Calculated properties

crystal & space group & theory & volume [Å^3/atom] & measured \\
\hline
tetragonal MoO$_{5}$V & P4/n & r2SCAN+U+rVV10 & 13 & volume 13.30 Å³/atom (diffraction) \\
hexagonal CNb & P6$_{3}$/mmc & DFT (r2SCAN) & 11 & CNb (Fm-3m): volume 11.16 Å³/atom (diffraction) \\
Ba2CuTeO6 & C2/m & r2SCAN+U & 14 & Ba2CuTeO6 (I4/m): volume 13.50 Å³/atom (diffraction) \\
Ti2TaWC4 & R-3m & DFT (r2SCAN) & 10 & - \\
orthorhombic EuO$_{6}$Ta$_{2}$ & Pnma & DFT (r2SCAN) & 13 & volume 13.12 Å³/atom (diffraction) \\
ScSbO3 & R3m & r2SCAN+rVV10 & 15 & - \\
tetragonal Al$_{9}$Sc$_{2}$Y & P4/mmm & DFT (r2SCAN) & 18 & - \\
Nb4C3Cl2 & P-3m1 & r2SCAN+D4 & 14 & - \\
trigonal Cu$_{3}$KSe$_{2}$ & P$\bar{3}$m1 & r2SCAN+rVV10 & 24 & - \\
FeCoPt & I4mm & DFT (r2SCAN) & 13 & - \\
orthorhombic Cs$_{3}$InSb$_{2}$ & Immm & r2SCAN+rVV10 & 52 & - \\
copper(I) borate & R$\bar{3}$c & r2SCAN+U & 12 & - \\
Te9S & P3121 & DFT (r2SCAN) & 35 & - \\
Se3S & P3121 & r2SCAN+rVV10 & 26 & - \\
tetragonal As$_{4}$Cd$_{3}$Ga$_{2}$S$_{4}$Si$_{2}$ & P$\bar{4}$ & DFT (r2SCAN) & 23 & - \\
triclinic Li$_{2}$Mn$_{5}$O$_{10}$ & P$\bar{1}$ & r2SCAN+U & 10 & - \\
rhombohedral B$_{2}$CrO$_{6}$Zn & R$\bar{3}$ & r2SCAN+U & 9 & - \\
monoclinic AlBr$_{5}$SeTeY$_{2}$ & C2 & DFT (r2SCAN) & 35 & - \\
TaMo2Si6 & C222 & DFT (r2SCAN) & 14 & - \\
TbBiV2W2O12 & P21 & r2SCAN+U & 12 & - \\
rhombohedral Ga$_{8}$Ge$_{15}$Sr$_{4}$ & R3 & r2SCAN+rVV10 & 23 & - \\
rhombohedral Bi$_{2}$SSe$_{2}$ & R$\bar{3}$m & HSE06+D3 & 26 & - \\
tetragonal B$_{2}$BaPt$_{2}$ & I4/mmm & DFT (LDA) & 17 & - \\
rhombohedral N$_{3}$Tb$_{4}$Y & R$\bar{3}$m & DFT (r2SCAN) & 20 & - \\